First-principles data

Crystal	Symmetry	Method	Remark	Result	lab value
tetragonal In₂Ni₂LaB	No. 123	r2SCAN	-	density 7.844 g/cm³; mean distance to the nearest neighbour 2.412 Å; lattice constant a 4.161 Å; lattice constant c 6.074 Å; mean distance from the Ni site to its 2 nearest neighbours 2.080 Å	-
tetragonal Pt₂TiHfCa	No. 119	r2SCAN	-	density 10.18 g/cm³; mean distance to the nearest neighbour 2.780 Å; lattice constant a 4.475 Å; lattice constant c 10.70 Å; mean distance from the Hf site to its 4 nearest neighbours 2.618 Å	-
monoclinic hafnium tritelluride	No. 11	r2SCAN+D3(BJ)	-	density 7.996 g/cm³; mean distance to the nearest neighbour 2.870 Å; lattice constant a 5.907 Å; lattice constant b 3.926 Å; lattice constant c 10.15 Å; β of the conventional cell 97.83 °	a = 5.88, b = 3.9, c = 10.063 Å (monoclinic ZrSe3-type, 295 K, powder XRD, on the paper's own axes)
orthorhombic MoTi₃	No. 65	r2SCAN	-	density 6.048 g/cm³; mean distance to the nearest neighbour 2.741 Å; lattice constant a 6.582 Å; lattice constant b 12.61 Å; lattice constant c 3.170 Å; mean distance from the Ti site to its first shell of neighbours 2.934 Å	-
rhombohedral Zn₂HgMgTe₄	No. 160	r2SCAN	-	density 5.699 g/cm³; mean distance to the nearest neighbour 2.704 Å; lattice constant a 4.458 Å; lattice constant c 43.98 Å; mean distance from the Te site to its 4 nearest neighbours 2.738 Å	-
RbCa2O6I	R-3	r2SCAN	-	density 4.094 g/cm³; mean distance to the nearest neighbour 2.060 Å; lattice constant a 6.116 Å; lattice constant c 14.59 Å; mean distance from Ca to its 6 nearest neighbours 2.388 Å	-
monoclinic Sr₂AsBr	No. 12	r2SCAN	-	density 4.124 g/cm³; mean distance to the nearest neighbour 3.143 Å; mean distance from As to its 6 nearest neighbours 3.065 Å	-
orthorhombic zinc aluminate	No. 74	r2SCAN	-	density 4.599 g/cm³; mean distance to the nearest neighbour 1.847 Å; lattice constant a 5.649 Å; lattice constant b 5.758 Å; lattice constant c 8.140 Å; mean distance from the Al site to its first shell of neighbours 1.883 Å	ZnAl2O4 (gahnite, Fd-3m): density 4.62 g/cm³ (298 K, specific gravity)
cubic BiPt₄Mn₄Sb₃	No. 215	PBEsol	-	density 11.06 g/cm³; mean distance to the nearest neighbour 2.657 Å; lattice constant a 6.184 Å; mean distance from the Pt site to its 8 nearest neighbours 2.678 Å	-
orthorhombic Al₃P₂As	No. 31	r2SCAN	-	density 2.830 g/cm³; mean distance to the nearest neighbour 2.384 Å; lattice constant a 3.921 Å; lattice constant b 11.77 Å; lattice constant c 5.538 Å; mean distance from the Al site to its 4 nearest neighbours 2.401 Å	-
rhombohedral TaCuO₃	No. 167	HSE06	-	density 8.794 g/cm³; mean distance to the nearest neighbour 2.001 Å; lattice constant a 5.225 Å; lattice constant c 14.02 Å; mean distance from the Cu site to its 3 nearest neighbours 2.046 Å	-
Zr3AlC	Pm-3m	r2SCAN	-	density 5.627 g/cm³; mean distance to the nearest neighbour 2.447 Å; lattice constant a 4.519 Å; mean distance from the Zr site to its 2 nearest neighbours 2.259 Å	-
triclinic ordered Ag₂Sn₀.₅Ge₀.₅	No. 1	PBEsol	-	density 9.548 g/cm³; mean distance to the nearest neighbour 2.851 Å; mean distance from Sn to its 12 nearest neighbours 2.975 Å; mean distance from Ge to its 12 nearest neighbours 2.944 Å	-
monoclinic VMn₂O₄	No. 12	PBEsol	not the ground state	density 4.535 g/cm³; mean distance to the nearest neighbour 1.915 Å; lattice constant a 11.24 Å; lattice constant b 3.112 Å; lattice constant c 5.032 Å; β of the conventional cell 110.7 °	-
tetragonal Ag₂V₃	No. 139	r2SCAN	-	density 8.224 g/cm³; mean distance to the nearest neighbour 2.626 Å; lattice constant a 3.022 Å; lattice constant c 16.29 Å; mean distance from the Ag site to its 13 nearest neighbours 2.909 Å	-
TiGe2	I4/mmm	r2SCAN	-	density 6.655 g/cm³; mean distance to the nearest neighbour 2.753 Å; lattice constant a 3.361 Å; lattice constant c 8.529 Å; mean distance from the Ti site to its 10 nearest neighbours 2.778 Å	TiGe2 (TiSi2 type, Fddd): density 6.69 g/cm³ (X-ray)
monoclinic ordered AlP₀.₂₅As₀.₇₅	No. 12	r2SCAN	-	density 4.279 g/cm³; mean distance to the nearest neighbour 2.565 Å; lattice constant a 12.28 Å; lattice constant b 3.666 Å; lattice constant c 6.364 Å; β of the conventional cell 99.94 °	-
orthorhombic sulfur dioxide	No. 43	PBEsol	-	density 1.723 g/cm³; mean distance to the nearest neighbour 1.449 Å; lattice constant a 10.02 Å; lattice constant b 11.92 Å; lattice constant c 4.133 Å; mean distance from the S site to its 4 nearest neighbours 2.098 Å	SO2 (phase not stated): density 1.9 g/cm³
tetragonal CuTi₄	No. 139	r2SCAN	-	density 5.269 g/cm³; mean distance to the nearest neighbour 2.752 Å; lattice constant a 2.895 Å; lattice constant c 19.17 Å; mean distance from the Cu site to its 8 nearest neighbours 2.690 Å	-
tetragonal AuMoTiHf	No. 99	r2SCAN	-	density 12.31 g/cm³; mean distance to the nearest neighbour 2.785 Å; lattice constant a 3.306 Å; lattice constant c 6.407 Å; mean distance from the Au site to its 14 nearest neighbours 3.058 Å	-
rhombohedral AlZn₂Y₄Cd	No. 166	r2SCAN	-	density 5.455 g/cm³; mean distance to the nearest neighbour 3.111 Å; lattice constant a 5.125 Å; lattice constant c 25.12 Å; mean distance from the Cd site to its 14 nearest neighbours 3.356 Å	-
orthorhombic CoFe	No. 38	PBEsol	doubtful	density 9.564 g/cm³; mean distance to the nearest neighbour 2.395 Å; lattice constant a 3.889 Å; lattice constant b 7.293 Å; lattice constant c 4.216 Å; mean distance from Co to its 12 nearest neighbours 2.415 Å	CoFe (wairauite, Pm-3m): density 8.2 g/cm³
orthorhombic ordered Ta₀.₂Nb₀.₈N	No. 38	r2SCAN	-	density 9.532 g/cm³; mean distance to the nearest neighbour 2.221 Å; lattice constant a 2.878 Å; lattice constant b 14.75 Å; lattice constant c 5.109 Å; mean distance from the Nb site to its 6 nearest neighbours 2.235 Å	-
monoclinic SrGeSe₂	No. 8	HSE06	-	density 4.607 g/cm³; mean distance to the nearest neighbour 2.664 Å; lattice constant a 6.155 Å; lattice constant b 6.054 Å; lattice constant c 6.156 Å; β of the conventional cell 90.57 °	-
hexagonal ordered Mg₀.₈₇₅Zn₀.₁₂₅	No. 187	r2SCAN	-	density 2.306 g/cm³; mean distance to the nearest neighbour 3.073 Å; lattice constant a 6.240 Å; lattice constant c 5.029 Å; mean distance from the Zn site to its 12 nearest neighbours 3.095 Å	-
Ba4Y3LuO10	Cm	HSE06	-	density 5.792 g/cm³; mean distance to the nearest neighbour 2.263 Å; lattice constant a 8.920 Å; lattice constant b 16.59 Å; lattice constant c 6.212 Å; β of the conventional cell 134.1 °	-
Cd2Ta2O7	Fd-3m	r2SCAN	-	density 8.273 g/cm³; mean distance to the nearest neighbour 2.045 Å; lattice constant a 10.39 Å; mean distance from the Cd site to its 2 nearest neighbours 2.250 Å	a = 10.376 Å (cubic, romeite type)
La2IrGaSb	P4/mmm	r2SCAN	-	density 7.508 g/cm³; mean distance to the nearest neighbour 2.790 Å; lattice constant a 5.552 Å; lattice constant c 4.747 Å; mean distance from the Ir site to its 2 nearest neighbours 2.373 Å	-
monoclinic Cd₅ZnSe₆	No. 5	HSE06	-	density 6.141 g/cm³; mean distance to the nearest neighbour 2.625 Å; lattice constant a 8.352 Å; lattice constant b 19.54 Å; lattice constant c 4.166 Å; β of the conventional cell 118.8 °	-
orthorhombic Cu₂TaMg	No. 47	PBEsol	-	density 9.402 g/cm³; mean distance to the nearest neighbour 2.703 Å; lattice constant a 2.840 Å; lattice constant b 2.879 Å; lattice constant c 7.178 Å; mean distance from the Cu site to its 12 nearest neighbours 2.756 Å	-
monoclinic copper(II) selenide	No. 12	rVV10	-	density 6.179 g/cm³; mean distance to the nearest neighbour 2.389 Å; lattice constant a 7.116 Å; lattice constant b 3.654 Å; lattice constant c 6.353 Å; β of the conventional cell 111.9 °	CuSe (klockmannite, P63/mmc): density 5.99 g/cm³ (natural mineral)
Sn5S4Te	C2/m	r2SCAN	-	density 5.386 g/cm³; mean distance to the nearest neighbour 2.802 Å; lattice constant a 13.82 Å; lattice constant b 4.184 Å; lattice constant c 10.37 Å; β of the conventional cell 119.1 °	-